1. trigonal Ru20CuRh11Pt8 [P3m1]: SG4 mean density of states in a window of roughly ±0.4 eV centred on EF 1.160 states/eV per atom
2. rhombohedral Pd2Ni2Zn3 [R-3m], (001) slab, 12.0 Å film: HSE06 calculated bandgap energy 0.0 eV
3. scheelite-type CaMoO4 [I41/a], (001) surface, 5.7 Å film: HSE06@PBE calculated bandgap energy 5.5 eV [experiment: bulk CaMoO4 (tetragonal scheelite, I41/a): band gap = 3.79 eV (powder, UV-vis diffuse reflectance)]
4. monoclinic LiSeAsS [Cm]: r²SCAN calculated bandgap energy 0.7 eV
5. monoclinic HfNb2C2 [C2/m], Zr atom occupying a Hf lattice site, 1 in 7: GGA-PBEsol mean density of states in a window of roughly ±0.4 eV centred on EF 0.337 states/eV per atom
6. Sr2TiPtO6 [I4/m], Ga substituting for Pt, 1 in 4: MACE-MPA-0 (machine-learned potential) substitution energy -3.2 eV
7. triclinic CuHgF5 [P-1], neutral vacant F site (next to 2 Cu), 28-atom cell, from the pure elements: HSE06 (remark: doubtful: it includes the strain energy of another functional's geometry) formation energy E_f 1.5 eV
8. hexagonal YNi2Ga [P63/mmc]: GGA-PBEsol (remark: without LO-TO splitting) highest optical phonon frequency at Γ 256 cm-1